{"formula": "HPd2Sr2", "sg": "P4/mmm", "xc": "PBEsol", "mean atomic volume [Å³/atom]": 19.9}
{"formula": "LuRh2Sn", "sg": "I4/mmm", "xc": "r2SCAN", "mean atomic volume [Å³/atom]": 17.4}
{"formula": "I3Zr", "sg": "P63/mcm", "xc": "r2SCAN+rVV10", "mean atomic volume [Å³/atom]": 37.8, "experiment": "volume 37.78 Å³/atom (diffraction)"}
{"formula": "ZrSnO4", "sg": "Pmmm", "xc": "r2SCAN+rVV10", "mean atomic volume [Å³/atom]": 12.4}